Q: What does GGA-PBEsol give for the (110) surface of InGaAlP3 (C2221) (5.3 Å film)?
A: The electron affinity (EA) is 3.51 eV.

As measured, ZnTe (zincblende, F-43m) has an electron affinity of 3.53 eV (300 K).
Task: estimate the HSE06@PBE result for the (10-10) surface plane of wurtzite ZnTe (P63mc, #186) (d_slab = 11.1 Å).
Answer: electron affinity (EA) 3.06 eV

Q: What does GGA-PBE give for the (110) surface of Cs3CoF6 (Fm-3m) (10.2 Å film) (remark: not the ground state; doubtful: the run may have ended in a false, metastable or unconverged electronic or spin state)?
A: The electron affinity (EA) is 4.46 eV.

Task: estimate the GGA-PBE result for a (111) thin film of SrF2 (≈10-Å-thick layer).
Answer: electron affinity (EA) 1.39 eV

Q: What does HSEsol give for the (11-20) surface plane of rhombohedral AlY3N4 (R-3m, #166) (d_slab = 5.0 Å)?
A: The electron affinity (EA) is 2.48 eV.

Experimentally, InSe (layered, R3m) has an electron affinity of 4.45 eV (few layers).
Q: What does rev-vdW-DF2 give for a two-dimensional crystal of monoclinic InSe (1L)?
A: The electron affinity (EA) is 3.97 eV.

Task: estimate the optB88-vdW result for a sheet of Mo2S3Se (P21/m) (2 layers).
Answer: electron affinity (EA) 4.18 eV

Q: What does PBE+D3(BJ) give for the (010) surface plane of monoclinic MgSnO2 (P21/m, #11) (d_slab = 3.5 Å)?
A: The electron affinity (EA) is 2.98 eV.